Simulation summary

Formula, Space group, System, experiment, Method, Remark, Result
SnK₂GeCl₆, No. 6, -, -, GGA-PBEsol, -, me* 1.29 m₀
GeTeO4, Cmmm, -, -, PBE0@PBE, -, calculated smallest direct gap 3.227 eV
CdSb-type zinc monoantimonide, -, +1% [100] uniaxial strain, unstrained ZnSb (Pbca): volume 24.41 Å³/atom (diffraction), r2SCAN+rVV10, -, volume per atom 24.2 A^3/atom
Zn₃CdS₂Te₂, No. 35, "+2% equibiaxial strain in (010), other strain components zero", -, PBE+D3, -, calculated band gap 0.75 eV
V₂BiYO₈, No. 82, -, -, GGA-PBEsol, -, me* 2.17 m₀
eta2-CuAl, -, under biaxial strain of +2% in the (001) plane, -, EAM (force field), -, energy difference ΔE with respect to the unstrained lattice 8.467 meV atom⁻¹; average in-plane stress (σxx + σyy)/2 (tensile > 0) 4.732 GPa
GaTlSSe, No. 156, -, -, PBE+D3(BJ), -, volume per atom 25.8 A^3/atom
Ni₃PtGeSi₃, No. 6, "+3% [001] uniaxial strain, lateral dimensions fixed", -, r²SCAN, -, calculated band gap 0.00 eV
CoFe₄Mn₃, No. 12, -1% [100] uniaxial strain, -, MEAM (force field), -, volume per atom 11.8 A^3/atom
NiCo₇, No. 25, under biaxial strain of -1.5% in the (001) plane, -, GGA-PBEsol, -, net magnetic moment μ 1.44 μB per atom
NbW₄, No. 166, -, -, LDA, -, density of states N(E) averaged over approximately EF ± 0.2 eV 0.398 states/eV per atom
SnBaCs₂I₆, No. 83, under biaxial strain of +0.5% in the (001) plane, -, GGA-PBEsol, -, (001) out-of-plane strain -0.187 %
ordered Si₀.₅Ge₀.₅, No. 187, under biaxial strain of +0.8% in the (0001) plane, -, r²SCAN, doubtful, mean high-frequency relative permittivity 12.93
ordered Sc₀.₅Ga₀.₅N, No. 156, -, -, r²SCAN, -, mh* (harmonic average over directions) 2.457 m₀
1T-tin diselenide, No. 164, under biaxial strain of -1% in the (0001) plane, -, PET-OMat-S+D3(BJ) (machine-learned potential), -, energy difference ΔE with respect to the unstrained lattice 2.244 meV atom⁻¹; average in-plane stress (σxx + σyy)/2 (tensile > 0) -1.460 GPa
B₂NP, No. 38, pressure: 1 GPa, -, PET-OMat-S+D3(BJ) (machine-learned potential), -, volume per atom 11.8 A^3/atom
In₂Co₄BaGe₄, No. 121, -, -, GGA-PBE, -, maximum spin magnetic moment on a single atom 0.000 Bohr magnetons
ordered Ge₁.₅Si₁.₅N₄, No. 174, under biaxial strain of -1% in the (0001) plane, -, LDA, -, calculated smallest direct gap 3.366 eV
TiSnPb₂O₆, No. 25, -, -, GGA-PBEsol, -, me* 0.60 m₀
Mo2SSe2Te, P3m1, +1% biaxial strain in the (0001) plane, -, PBE+D3(BJ), -, energy difference ΔE with respect to the unstrained lattice 2.490 meV atom⁻¹; average in-plane stress (σxx + σyy)/2 (tensile > 0) 2.085 GPa
NbNi9In2, P4/mmm, on the lattice of NbNi9Al2, -, WC, doubtful, density of states N(E) averaged over approximately EF ± 0.4 eV 0.497 states/eV per atom
ordered Hf₀.₅Zr₀.₅O₂, No. 115, under biaxial strain of +1.6% in the (001) plane, -, HSE06@PBE, -, calculated smallest direct gap 6.076 eV
rock-salt hafnium nitride, -, -, "C44 150 GPa (rock salt), Poisson's ratio 0.28 (sound velocity), Debye temperature 421 K (calorimetric)", AM05, -, c44 125.0 GPa; νH 0.255; polycrystalline longitudinal sound velocity 6.031 km/s; transverse wave speed cT in a polycrystalline solid 3.461 km/s; Debye temperature from elastic constants 508.4 K
Mn₂TiAs, No. 141, -, -, GGA-PBE, -, net magnetic moment μ 0.00 μB per atom
CdZn3O4, Cm, +2% biaxial strain in the (100) plane, -, GGA-PBEsol, -, longest Cd–X distance (X = first-shell neighbor) 2.215 Å; (100) out-of-plane strain -2.287 %
ordered Hf₀.₅Ti₀.₅, No. 5, -, -, GGA-PBEsol, -, a-axis length 9.456 Å; lattice parameter b 5.161 Å; length of lattice vector c 5.668 Å; density ρ 9.788 g/cc; mean distance to the closest neighbouring atom 2.861 Å; β (conventional cell) 123.6 °
β-Mg3As2, P-3m1, -, -, GGA-PBE, -, VRH shear modulus G 15.74 GPa; VRH-averaged elastic modulus E 42.68 GPa; c11 91.30 GPa; c12 46.20 GPa; c13 21.76 GPa
Ti₂La₃N₃O₄, No. 119, -, -, PET-OMAD-S+D3(BJ) (machine-learned potential), -, volume per atom 12.9 A^3/atom
W3Ta, P2/m, -, -, GGA-PBE, -, bulk modulus B0 278 GPa
TiZr₆HfN₈, No. 10, -1.5% [010] uniaxial strain, -, r²SCAN, -, a-axis length 5.579 Å; lattice parameter b 3.159 Å; length of lattice vector c 10.72 Å; density ρ 7.909 g/cc; mean distance to the closest neighbouring atom 2.247 Å; distance from nitrogen to the closest atom in its first coordination shell 2.200 Å
CdSn5O6, Pmm2, "-4.5% biaxial strain in the (001) plane, other dimensions held", -, PBE+D3(BJ), -, mean distance to the closest neighbouring atom 2.148 Å; distance from oxygen to the closest atom in its first coordination shell 2.106 Å; longest O–X distance (X = first-shell neighbor) 2.642 Å
WTaSSe₃, No. 156, "-3.6% equibiaxial strain in (112̄0), other strain components zero", -, rev-vdW-DF2, -, density of states N(E) averaged over approximately EF ± 0.2 eV 0.424 states/eV per atom; energy difference ΔE with respect to the unstrained lattice 23.88 meV atom⁻¹; average in-plane stress (σxx + σyy)/2 (tensile > 0) -5.577 GPa